Simulation summary

Compound & Symmetry & Case & Functional & Remark & Result \\
\hline
Pb$_7$MnZr$_8$O$_{24}$ & No. 6 & - & GGA-PBEsol & - & volume 13.8 Å³/atom \\
Tm$_5$Ir$_4$Ge$_{10}$ (1 1 0) surface & No. 127 & - & the study of adsorption in BEEF-vdW (on RPBE's structures) & - & spread of the adsorption energy of H over BEEF-vdW's ensemble 0.08 eV; spread of the adsorption energy of CO over BEEF-vdW's ensemble 0.19 eV; spread of the adsorption energy of H less that of CO over BEEF-vdW's ensemble 0.17 eV \\
Zr$_2$NiAl$_3$ & No. 166 & - & r²SCAN & - & largest atomic moment 0.44 μB; magnetisation 0.00 T; size of the spin polarisation at Fermi level 0.00 %; lead of parallel spins over the best other order -21 meV per magnetic atom \\
CaNb$_4$O$_{11}$ & No. 182 & - & a hybrid's calculation of manganese's light (HSE06 ΔSCF on r2SCAN+U's structure, scaled to measurement) & - & energy of Mn²⁺'s emission 1.866 eV \\
Ba$_3$In$_2$P$_4$ & No. 15 & - & r2SCAN+rVV10 & - & formation energy -1.03 eV/atom \\
ReGe$_2$ (1 0 $\bar{1}$) surface & No. 12 & - & RPBE & - & surface energy 1.14 J/m2 \\
VFe$_4$Co (2 1 0) surface & No. 123 & - & r²SCAN & - & work function 4.21 eV \\
Rb$_2$AuCd & No. 63 & - & r2SCAN+rVV10 & - & mean surface energy of the equilibrium shape 0.23 J/m²; share of the equilibrium shape on its main form of face 38 %; flatness of the equilibrium shape 1.027; elongation of the equilibrium shape 1.23; sphericity of the equilibrium shape 0.92; formation energy of a 5 nm particle -0.066 eV per atom \\
KCu$_2$VS$_4$ & No. 40 & - & r²SCAN & - & density-of-states mass of the electrons 5.57 mₑ; density-of-states mass of the holes 2.44 mₑ; electrons' least distance to the next band, among the states near their edge 0.00 eV; electron mass in the lightest direction 2.59 mₑ; electron mass in the heaviest direction 11.51 mₑ; distance from the electrons' edge to the other spin's 0.00 eV \\
YIr2P & I41/amd & - & r²SCAN & - & volume 17.2 Å³/atom \\
HoTcAl & No. 74 & - & GGA-PBEsol & - & formation energy -0.42 eV/atom \\
LaYO$_2$(O$_2$) & No. 12 & - & r²SCAN & - & magnetic moment 0.00 μB/atom \\
InSbTe & No. 11 & - & r²SCAN & - & computed band gap 0.80 eV \\
V$_2$Ru$_3$Si & No. 164 & - & r²SCAN & - & shear modulus 130 GPa; Young's modulus 336 GPa \\
VO & No. 59 & - & r2SCAN+U & - & free energy of adsorbed OH -0.76 eV; overpotential of oxygen evolution 1.83 V; free energy of the step from OH to O 0.06 eV; distance from 1.6 eV of the free energy of the step from OH to O 1.54 eV \\
BaTeO$_3$ & No. 11 & - & HSE06+D3 & - & magnetic moment 0.00 μB/atom \\
Ti$_4$SnN$_2$ & No. 63 & - & r²SCAN & - & formation energy -1.23 eV/atom \\
Nb$_2$Fe$_3$Co & No. 194 & - & r2SCAN+rVV10 & - & elongation of the equilibrium shape 1.02; flatness of the equilibrium shape 1; share of the equilibrium shape on its main form of face 30 %; mean surface energy of the equilibrium shape 2.97 J/m²; formation energy of a 5 nm particle 0.259 eV per atom; sphericity of the equilibrium shape 0.98 \\
Ca$_3$CdSe$_4$ & No. 215 & - & HSE06 & - & computed band gap 3.14 eV \\
TaRh (1 1 2) surface & No. 123 & - & r²SCAN & - & surface energy 2.64 J/m2 \\
Ga$_8$BiAs$_7$ & No. 216 & Se$_{Bi}$ & a hydrogen-like model (on r2SCAN's band mass) & a hydrogen-like estimate & defect's donor level by HSE06, below the conduction-band bottom 0.00 eV; defect's deepest level by HSE06, from the nearer band edge 0.00 eV \\
WAl$_{31}$Bi$_{16}$P$_{16}$ & No. 5 & - & r2SCAN+rVV10 & - & bulk modulus 67 GPa \\
Cu2CdSiSe3S & Pmn21 & (110) surface & r²SCAN & - & surface energy 0.26 J/m2 \\
HfZrN$_2$ & No. 166 & H$_{i}$ & r²SCAN & - & binding energy of one added H atom -1.31 eV; volume that one added H atom takes up 3.1 Å³; change of the cell's net moment with one H atom added 0.00 μB \\
Rb$_2$(SH)Br & No. 11 & - & G0W0 with spin-orbit coupling & - & computed band gap 6.17 eV \\
In2HfS3 & P21/m & - & the study of doping limits (r2SCAN+rVV10, against HSE06's band edges) & - & n-type doping limit below the conduction-band bottom -0.26 eV; p-type doping limit above the valence-band top -0.21 eV \\
thortveitite-type Y$_2$Si$_2$O$_7$ & - & N$_{i}$ & r2SCAN, against HSE06's band edges & - & defect's donor level, below the conduction-band bottom 4.32 eV; defect's acceptor level, above the valence-band top 3.13 eV; defect's deepest level, from the nearer band edge 3.13 eV \\
DyNi₄As₂ & P4₂/mnm, tetragonal & - & r²SCAN & - & shear modulus 70 GPa; Young's modulus 183 GPa \\
Ti4PdZn & P4/mmm & - & r2SCAN+rVV10 & - & magnetic moment 0.00 μB/atom \\
AgTh$_4$Se$_3$ & No. 139 & elements: metals & r2SCAN+rVV10 & another defect is cheaper & energy of the cheapest swap of two unlike atoms 5.36 eV \\
MgZn$_2$Se$_3$ & No. 9 & - & r2SCAN+rVV10 & - & binding energy of a hydrogen-like donor 33.3 meV; orbital radius of a hydrogen-like donor 25.8 Å; static permittivity that screens a point charge 8.3 \\
NbRe & No. 65 & - & GGA-PBEsol & - & volume 15.8 Å³/atom \\